First-principles data

NaCl-type NaH, biaxially strained by -1% in the (001) plane | PBE | static dielectric constant: 10.0
wurtzite CdTe [P63mc] | PBEsol (remark: doubtful) | static dielectric constant: 11.7 [lab value: CdTe (zincblende, F-43m): static permittivity = 10.2 (300 K)]
rock-salt AgCl [Fm-3m, cubic], -1.5% [110] uniaxial strain | PBEsol | static dielectric constant: 12.2 [lab value: unstrained AgCl (rock salt (B1), Fm-3m): static permittivity = 12.3 (at 1 MHz)]
WMoS4 [P-6m2], at 1.5 GPa | PBE+D3(BJ) | static dielectric constant: 12.7
orthorhombic perovskite BaTiO3, biaxially strained by -1.6% in the (001) plane | PBEsol | static dielectric constant: 59.9 [lab value: unstrained BaTiO3 (orthorhombic, Amm2): static permittivity = 800 (213 to 268 K, approximate, below 1e8 Hz)]
2H-WSe2, (0001) in-plane biaxial strain of +1%, no out-of-plane cell relaxation | PBE+D3(BJ) | static dielectric constant: 13.2 [lab value: unstrained WSe2 (P63/mmc): static permittivity = 9 (along c)]
rock-salt KCl | PBEsol | static dielectric constant: 5.2 [lab value: static permittivity = 5.03 (298 K, at 10 kHz)]
SnZrO3 [R3m], -0.5% biaxial strain in the (0001) plane | r2SCAN | static dielectric constant: 22.5
LuOI [P4/nmm], +2% biaxial strain in the (001) plane | PBE+D3(BJ) | static dielectric constant: 18.3
CdBe4S3Se2 [R3m] | PBEsol | static dielectric constant: 8.3
Na6S5O [P31m], -1.5% biaxial strain in the (0001) plane | r2SCAN | static dielectric constant: 7.5
HfAsI [P3m1], -2% biaxial strain in the (0001) plane | PBE+D3(BJ) | static dielectric constant: 21.4
rock-salt NaBr | PBE+D3 | static dielectric constant: 7.1 [lab value: static permittivity = 5.99 (NaCl structure)]
rock-salt BaSe, +2.4% [111] uniaxial strain | PBEsol | static dielectric constant: 14.0 [lab value: unstrained BaSe (Fm-3m): static permittivity = 10.7]
2H-SnS2 [P-3m1, trigonal], -3.6% strain along [1-100], no Poisson relaxation | PBE+D3(BJ) | static dielectric constant: 15.1 [lab value: unstrained SnS2 (P-3m1): static permittivity = 17.8 (in the basal plane, infrared reflectivity)]
B2 CsCl, biaxially strained by -0.75% in the (001) plane | PBE | static dielectric constant: 9.7 [lab value: unstrained CsCl (Pm-3m): static permittivity = 7.2 (infrared reflectivity oscillator fit)]
CdZnSSe [Pmm2], +1.6% uniaxial strain along [001], other dimensions held | PBE (remark: doubtful) | static dielectric constant: 11.2
ZnS [P63mc, hexagonal], keeping the ZnSe lattice | PBEsol | static dielectric constant: 11.6 [lab value: unstrained ZnS (phase not stated): static permittivity = 8.3 (300 K)]
monoclinic KO3Cl | PBEsol | static dielectric constant: 5.1 [lab value: static permittivity = 5.1 (298 K, at 60 MHz)]
wurtzite SiC, -0.5% [0001] uniaxial strain | PBE | static dielectric constant: 10.5 [lab value: unstrained SiC (6H, P63mc): static permittivity = 9.7]
RbO3Cl [R3m, rhombohedral] | PBE | static dielectric constant: 5.6
MgZnPI [P3m1, trigonal] | PBEsol (remark: doubtful) | static dielectric constant: 13.2
CsGeCl3 [R3m, rhombohedral] | PBEsol (remark: doubtful) | static dielectric constant: 20.4
Li2HgSiTe4 [I-42m, tetragonal] | PBEsol (remark: doubtful) | static dielectric constant: 13.0
zinc-blende GaN [F-43m], at 4.5 GPa | PBE | static dielectric constant: 10.5 [lab value: GaN (zincblende, F-43m) at ambient pressure: static permittivity = 9.3]
cubic perovskite CsCdF3 | r2SCAN | static dielectric constant: 8.0
CsBrF6 [R-3, rhombohedral] | PBEsol | static dielectric constant: 6.8
ordered Hf0.5Zr0.5O2 [Pc, monoclinic], biaxially strained by -0.5% in the (010) plane | r2SCAN | static dielectric constant: 18.7 [lab value: Hf0.5Zr0.5O2 (orthorhombic Pca2_1 (ferroelectric), Pca21): static permittivity = 32 (film, 10 nm, 300 K, capacitance-electric field measurement)]
K2S [Fm-3m] | PBE | static dielectric constant: 6.2
Hf2N2O [I4/mmm, tetragonal] | PBEsol | static dielectric constant: 12.5
ordered Sn0.5GeSi1.5N4 [Pm, monoclinic] | PBEsol | static dielectric constant: 10.5
stishovite (SiO2) [P42/mnm], -3% uniaxial strain along [100] | PBEsol | static dielectric constant: 10.2 [lab value: unstrained SiO2 (amorphous, fused quartz): static permittivity = 3.9 (at 1 MHz)]